First-principles data

At the VASP (PBEsol) level, 550 °C-annealed GaP with an AlP content of 40% and beryllium doping of 10^17.25 cm⁻³ (growth conditions: 850 °C, anion share 0.45, 10^−1 bar hydrogen) (remark: an upper limit) shows a base-10 logarithm of the compensating charge per cubic centimeter of 12.
According to r²SCAN+rVV10, O6PbSiTe [P312, no. 149] has a largest principal effective mass of holes of 1.00 m_e, a VB1–VB2 splitting at the VBM of 1.61 eV, a minimum CB to CB+1 separation ΔE_min around the CBM of 2.58 eV and a minimum splitting between the top two valence bands near the VBM of 1.42 eV.
At the DFT-r2SCAN level, Pt2Th [Fd-3m, no. 227] shows a net magnetization of 0.00 Bohr magnetons per atom.
At the DFT-r2SCAN level, Mg2Hf3 [P-3m1] shows an average volume per atom of 22.4 Å³ per atom.
According to DFT-r2SCAN, a (101)-oriented surface of Re5Si3 [I4/mcm, no. 140] has a work function of 4.91 eV.
According to the study of doping limits (r²SCAN+rVV10, against HSE06's band edges), Mg4Te3Se [P-4m2] has an n-type pinning energy below the CBM of -0.37 eV, an E_F − E_V at the p-type doping limit of 0.32 eV and a lesser of the p-type doping limit above E_V and the n-type doping limit below E_C of -0.37 eV.
At the r²SCAN+rVV10 level, CaLa2Pt2 [Pmmn, no. 59] shows a ρ of 8.23 g/cm3, an E_hull (compound itself excluded from the hull) of 23 meV per atom, an atomisation energy per atom of 5.56 eV atom⁻¹ and a density of states at the Fermi level of 0.88 per eV per atom.
According to DFT-r2SCAN, Lu2Sn2O7 [Fd-3m] has a ΔH_f of -2.79 eV atom⁻¹.
According to drift-diffusion with HSE06 capture coefficients and PBE+U band edges corrected to HSE06, the cadmium impurity in a 700-nanometer Ga15In21N36 film doped to a level of 1 × 10¹⁷ per cubic centimeter has a photovoltaic efficiency of 24.6 %.
According to DFT-PBE, the Si(O)–Si dimer capped with NC– on the left and –H on the right has a strain plus steric repulsion energy of 1.19 eV per dimer and an ionization potential (IP) of 7.13 eV.
According to r²SCAN+rVV10, a (001)-oriented surface of BiRhTe [P21/c, no. 14] has a surface formation energy of 0.81 J/m^2.
According to PET-MAD, in a cluster expansion on structures that the potential relaxed and DFT didn't, CaPd6Y [Pmma, no. 51] (pair: Ca Y) has an anti-site defect concentration at T = 1000 K (MLIP-trained CE) of 50 % and a chemical ordering energy from a cluster expansion fitted to a machine-learning potential of -1 meV per atom.
At the VASP (mBJ) level, a 10 µm, 7×10¹⁵ cm⁻³ doped 2H-GaN drift layer shows a breakdown voltage of 1970 V, a critical field E_c of 2.65 MV/cm and an electron drift velocity under breakdown conditions of 0.911 10⁷ cm/s.
At the DFT-r2SCAN level, a (211)-oriented surface of AuSc [Pm-3m, no. 221] shows a work function of 3.49 eV.
At the DFT code (r²SCAN) level, CuAlO2–CuGaO2 alloy (50% CuGaO2) doped with Mg to 10^20.14 cm⁻³, grown at 900 °C, anion share 0.5, copper share 1 and a hydrogen partial pressure of 10^−2 bar, with a post-growth anneal at 600 °C (remark: hydrogen from H2 or its compound with the anion, whichever gives it the lower chemical potential; in holes, at the solubility limit) shows a log10 doping limit (cm⁻³) of 20.99.
According to DFT-r2SCAN, NaYF4 [P4/mmm] has a ΔH_f of -4.00 eV atom⁻¹. Measurements on NaYF4 (alloy, P-6) find a formation enthalpy of -2311 kJ/mol (298 K, oxide melt solution calorimetry).
According to the study of a defect (r²SCAN, against HSE06's band edges), a phosphorus-for-sulfur substitution (PS) in zinc thioaluminate [P1, no. 1] has a ΔH_f of the defect at E_F = E_VBM + E_g/2 in its most favorable growth limit of 1.32 eV.
At the DFT code (r²SCAN) level, the neutral OV center in 3C-SiC under (+1, +1, −1)% strain shows a photon energy of the ZPL of 1.340 eV, a Huang-Rhys factor S of 1.82 and a radiative decay time of 25.6 ns.
According to r²SCAN+rVV10, the (100) surface of Sc3BeBi [Pm-3m] has a surface formation energy of 1.17 J/m^2.
At the DFT-HSE06 level, AlF6LiZn [P-421m, no. 113] shows a computed E_g^dir of 7.91 eV.
According to VASP (PBEsol with hybrid band edges), WSe2 grown at 600 °C (anion share 0.1) with Ta at a doping level of 10^18 cm⁻³ has a log10 p (cm^-3) of 17.27, an acceptor ionization energy of 0.158 eV and a supersaturation in energy terms of -0.826 eV.
At the DFT-r2SCAN level, Co2CuGa4 [R-3m, no. 166] shows a computed bandgap energy of 0.00 eV.
According to RPBE, a (111)-oriented surface of B2Rh2Sr [Fddd, no. 70] (remark: on (111), nearest to B) has a dissociative adsorption barrier of gas-phase N2 (RPBE) of 1.67 eV, a dissociation barrier of adsorbed N2 (RPBE) of 1.79 eV, a DFT-RPBE transition state energy for dissociative chemisorption of N2 of 1.67 eV and a DFT-RPBE energy of side-by-side N2 dissociation products of -0.66 eV.
According to DFT-r2SCAN, the (001) surface of NaPa4 [P4/nmm] has a work function of 2.61 eV.
At the VASP (LAK) level, the anion-first CdS/GaAs interface with GaAs under +2.5% strain (remark: positive if it keeps its carrier in the second material) shows a valence-band offset ΔE_v of 1.01 eV and a conduction band edge discontinuity at the interface of -0.0436 eV.
At the r²SCAN+rVV10 level, a (001)-oriented surface of Bi2Th [P4/nmm, no. 129] shows a work function of 4.70 eV.
At the DFT-PBEsol level, HgZr3 [Pm-3m, no. 221] shows a computed bandgap energy of 0.00 eV.
According to optB86b-vdW, Mg2OCl2 [R-3m] has a computed E_g^dir of 3.58 eV.
At the HSE (33% exact exchange) defect energies with mass action level, ZnTe grown at 1000 °C (anion share 0.95) with Li at a doping level of 10^18.3 cm⁻³ shows a log10 p (cm^-3) of 18.33 and a supersaturation in energy terms of -0.714 eV.
At the r²SCAN+rVV10 level, strontium chromate [P21/m, no. 11] shows a ρ of 3.95 g/cm3, an E_hull (compound itself excluded from the hull) of 52 meV per atom and an atomisation energy per atom of 5.39 eV atom⁻¹. When SrCrO4 (monoclinic, P21/c) is measured, the density is 3.895 g/cm³ (288 K).
According to DFT-r2SCAN, Ca2PdTl [Fm-3m, no. 225] has a ΔH_f of -0.51 eV atom⁻¹.
According to DFT-r2SCAN, BaO4Sn3 [P-62c, no. 190] has a ΔH_f of -1.86 eV atom⁻¹.